Calculated properties

We ran r2SCAN+U on Cu$_{2}$Ti$_{3}$V(PO$_{4}$)$_{6}$ (space group P1) and found that its density is 3.33 g/cm³, its decomposition energy ΔE$_{d}$ (compound minus competing phases) is 11 meV per atom and its electronic DOS g(E$_{F}$) is 0.23 per eV per atom. We ran strained cells' levels (r2SCAN, without spin-orbit coupling) on LuZnGaO4 (space group P2/m) (temperature: 600, bands: hse06, carriers: holes, doping: 19) and found that its deformation potential constant for holes is 1.5 eV. We ran r2SCAN+rVV10 on Tl$_{2}$Cu$_{2}$ZrTe$_{4}$ (space group C2/m) and found that its formation energy is -0.51 eV per atom. When the Cu$_{6}$TaNbTe$_{8}$(001) surface (space group P-4m2) is calculated with r²SCAN, the surface energy per unit area is 0.41 J/m^2. We ran r2SCAN+rVV10 on the (021) surface of SrSeO4 (space group P21/c) and found that its surface energy per unit area is 0.59 J/m^2. When TlV3O9 (space group C2/c) (window: 700 1400) is calculated with r²SCAN (remark: with a line 71% as strong at 987 cm⁻¹), the position of the strongest Raman peak between 700 and 1400 cm⁻¹ is 820 cm^-1. When wurtz-stannite Li$_{2}$CdGeO$_{4}$ is calculated with DD-r2SCANH with spin-orbit coupling, the excess of the smallest direct bandgap over the fundamental bandgap at the DD-r2SCANH level is 0.14 eV. We ran G₀W₀@r2SCAN on RbAuS (space group Cmcm) and found that its onset energy of fast electron-initiated impact ionization (G0W0) is 6.97 eV, its one-shot GW band gap adopted for the impact-ionization rate calculation is 3.57 eV and its one-shot GW lifetime of electrons 15 eV above the bottom of the conduction band is 0.71 fs. When BiSc$_{2}$O$_{2}$ (space group I4/mmm) is calculated with r2SCAN, intrinsic part, bands filled at 300 K, the collinear spin Hall conductivity from r2SCAN with spins parallel to the spin current is 76 ħ/e S/cm and the spin Hall conductivity (r2SCAN) is 101 ħ/e S/cm. We ran HSE06 on AsS$_{2}$ (space group C2) and found that its calculated bandgap energy is 2.68 eV. We ran r2SCAN+rVV10 on AgPd$_{3}$S$_{4}$ (space group Pm-3n) (remark: the magnetic order is undecided) and found that its largest site-resolved magnetic moment is 0.05 μ_B, its J$_{s}$ is 0.02 T, its spin polarization ratio at the Fermi energy (absolute value) is 19 % and its magnetic energy difference ΔE = E$_{other}$ − E$_{FM}$ (lowest-energy other order) is 2 meV per magnetic atom. We ran r2SCAN+U on Fe$_{17}$O$_{18}$ (space group P-1) and found that its calculated absorption onset relative to the band gap is 0.01 eV, its birefringence value (Δn) at λ = 589 nm is 0.121 and its refractive index at 589 nm is 2.38. When Li$_{2}$ZnGeSe$_{4}$ (space group I-4) is calculated with r²SCAN, the shear modulus μ is 18 GPa and the E is 46.7 GPa. When Sr$_{2}$SiS$_{4}$ (space group P2$_{1}$/m) is calculated with HSE06, the calculated bandgap energy is 3.96 eV. In the lab, it shows an optical gap of 4.35 eV (roughly, the onset of absorption, at an unstated temperature, by diffuse reflectance, on a powder). We ran HSE06 on CdBeTe$_{2}$ (space group Pna2$_{1}$) and found that its calculated bandgap energy is 2.73 eV. We ran r²SCAN on Hf$_{3}$TaAl$_{2}$C$_{2}$ (space group P3m1) and found that its average volume per atom is 15.8 Å³ per atom.